Simulation summary

Formula & Space group & System & Theory & Result & observed \\
\hline
4H-elemental silicon & #194 & - & PBEsol & computed Eg 0.44 eV & Si (diamond structure, Fd-3m): band gap 1.1 eV (0 K) \\
rock-salt magnesium monoxide & - & (111) in-plane biaxial strain of +1.6% & PBE & V/N 9.8 A^3/atom & unstrained MgO (Fm-3m): volume 9.34 Å³/atom (diffraction) \\